Task: estimate the DFT (PBE) result for gallium vanadate [P-42_1m].
Answer: mean atomic volume 10.6 Å3/atom

Q: What does DFT-LDA give for Hf3GeO8 [P-4m2]?
A: The mean atomic volume is 10.4 Å3/atom.

Task: estimate the PET-OMat-S (machine-learned potential) result for Cs4HfSnCl12 [R-3m].
Answer: mean atomic volume 34.5 Å3/atom

Task: estimate the SevenNet-0 (machine-learned potential) result for Lu [P63/mmc] (at 6 GPa).
Answer: mean atomic volume 26.4 Å3/atom
Measurements on Lu (P63/mmc) at ambient pressure find a volume of 29.50 Å³/atom (diffraction).